r2SCAN meta-GGA predicts that BeIn<sub>2</sub>SiO<sub>6</sub> [C2] has a calculated direct band gap of 2.97 eV. r2SCAN+rVV10 gives TlCaF<sub>5</sub>·H<sub>2</sub>O [Cm] a modulus of rigidity of 14 GPa and a Young's modulus E of 37 GPa. r2SCAN meta-GGA predicts that MoTc<sub>2</sub>Si [Fm-3m] has a modulus of rigidity of 109 GPa and a Young's modulus E of 290 GPa. DFT-LDA gives CuAu<sub>2</sub>Al<sub>2</sub> [P-3m1] a V/N of 15.7 Å^3/atom. r2SCAN, without spin-orbit coupling, over all directions gives monoclinic CaC<sub>2</sub>-III an electron band mass of 0.52 m0. the study of adsorption in HSE06+D4 (starting from r2SCAN's structures) predicts that the (100) surface of ZnSiSb2 [I-42d] has an adsorption energy ΔE_O calculated with HSE06+D4 of -1.24 eV, an adsorption energy ΔE_S calculated with HSE06+D4 of -1.96 eV and an E<sub>ads</sub>(O) − E<sub>ads</sub>(S) (HSE06+D4) of 0.72 eV. r2SCAN meta-GGA gives the (101) surface of Sr3Al2P4 [C2/c] an E<sub>surf</sub> of 0.57 J m-2. r2SCAN+rVV10 gives BiMnSbS<sub>4</sub> [Cmc2<sub>1</sub>] a V/N of 23.3 Å^3/atom. r2SCAN meta-GGA gives Ba4Zn2O [I4/mmm] a maximum magnetic moment on an individual atom of 0.29 μB, a J<sub>s</sub> of 0.00 T, an absolute DOS spin polarization at E<sub>F</sub> of 0.00 % and a ferromagnetic stabilization energy relative to the lowest competing magnetic order of -46 meV per magnetic atom. r2SCAN meta-GGA predicts that Ca<sub>3</sub>Bi<sub>2</sub>Al<sub>2</sub>O<sub>3</sub> [R32] has a net spin moment of 0.00 μB per atom. r2SCAN+rVV10 predicts that the (10-14) surface of InGaTe2 [R3m] has an E<sub>surf</sub> of 0.25 J m-2. r2SCAN meta-GGA predicts that NaYbAlH<sub>2</sub>F<sub>4</sub> [P321] has a D<sub>calc</sub> of 4.35 g/cm3, an energy relative to competing phases of 45 meV atom⁻¹ and a cohesive energy of 4.27 eV per atom. r2SCAN meta-GGA gives Cr3PtN [P-1] a formation enthalpy of -0.30 eV per atom. HSE06 hybrid DFT predicts that Sn<sub>2</sub>OF<sub>2</sub> [C2/m] has a calculated bandgap energy of 3.13 eV. HSE06 hybrid DFT predicts that Co5MnAu6O12 [C2/m] has a V/N of 11.1 Å^3/atom. vdW-DF-cx predicts that ReAlSi [P4/nmm] has a calculated direct band gap of 1.16 eV. r2SCAN+rVV10 predicts that Sc2Te3 [P2/m] (no spin) has a V/N of 29.9 Å^3/atom. Experiment gives Sc2Te3 (Fddd) a volume of 29.41 Å³/atom (298 K, diffraction). r2SCAN meta-GGA predicts that Ti<sub>2</sub>V<sub>2</sub>O<sub>9</sub> [C2/m] has a modulus of rigidity of 28 GPa and a Young's modulus E of 71 GPa. r2SCAN+rVV10 predicts that Ca<sub>4</sub>Bi<sub>4</sub>WO<sub>13</sub> [P4/m] has a modulus of rigidity of 14 GPa and a Young's modulus E of 38 GPa. r2SCAN+rVV10 gives the (1-11) surface of (SF6)(F2) [P-1] an E<sub>surf</sub> of 0.08 J m-2. r2SCAN meta-GGA predicts that Ag<sub>4</sub>GaTa<sub>3</sub>O<sub>12</sub> [R-3] has a D<sub>calc</sub> of 8.85 g/cm3, an energy relative to competing phases of 61 meV atom⁻¹, a cohesive energy of 5.52 eV per atom and a DOS at E<sub>F</sub> of 0.27 per eV per atom. r2SCAN+U gives Rb<sub>3</sub>Li<sub>3</sub>Fe<sub>2</sub>F<sub>12</sub> [Ia-3d] a D<sub>calc</sub> of 3.52 g/cm3 and an energy relative to competing phases of 52 meV atom⁻¹. r2SCAN+rVV10 predicts that Rb<sub>2</sub>Ni<sub>9</sub>In<sub>2</sub>Sn<sub>5</sub> [P-3m1] (remark: the magnetic order is undecided) has a net spin moment of 0.04 μB per atom. band alignment (HSE06, as a correction to r2SCAN+rVV10) gives a (011) slab of GeSi<sub>2</sub>O<sub>6</sub> [Pbcn] (against: GaAs) (remark: about 0.8 eV less on a face of like energy) a hole barrier height Φ<sub>h</sub> from GaAs (HSE06, most stable facet) of 3.52 eV. DD-r2SCANH with spin-orbit coupling predicts that Zn<sub>11</sub>SnTe<sub>8</sub>Se<sub>4</sub> [P1] has a calculated bandgap energy of 1.41 eV. r2SCAN+rVV10 gives BaHf<sub>2</sub>SnS<sub>6</sub> [Pmc2<sub>1</sub>] a bulk elastic modulus of 43 GPa. r2SCAN meta-GGA gives Mn<sub>3</sub>Ru<sub>6</sub>Sn<sub>2</sub>Sb [P-3m1] a maximum magnetic moment on an individual atom of 3.72 μB, a J<sub>s</sub> of 0.00 T, an absolute DOS spin polarization at E<sub>F</sub> of 0.00 % and a ferromagnetic stabilization energy relative to the lowest competing magnetic order of -99 meV per magnetic atom. r2SCAN meta-GGA gives a (130) slab of NaZr<sub>5</sub>N<sub>7</sub> [Cmcm] an ionization potential of 3.93 eV. DFT (PBEsol) gives the (112) surface of LiPt4CuZnAl [P4/mmm] an E<sub>surf</sub> of 1.62 J m-2. HSE06 hybrid DFT gives HfSn<sub>2</sub>O<sub>4</sub> [P4<sub>2</sub>/mbc] a calculated bandgap energy of 2.57 eV. r2SCAN meta-GGA gives a (110) slab of CsCl-type RuSi (remark: on (110), O next to Si, H to Ru) a DFT-r2SCAN reaction barrier for H<sub>2</sub>O dissociation starting from the free molecule and clean surface of 0.63 eV, a ΔE‡_diss(H<sub>2</sub>O*, r²SCAN) of 0.99 eV, a transition-state energy E<sub>TS</sub> for dissociative adsorption of H<sub>2</sub>O (r²SCAN) of 0.63 eV and a r2SCAN dissociative adsorption energy of H<sub>2</sub>O (adjacent fragments) of -0.60 eV. RPA, on RPBE's structures predicts that the (0001) surface of CuGeAsTe [R3m] (remark: relaxed again to a volume 9% larger than its try's) has a RPA adsorption energy of CO of -0.51 eV.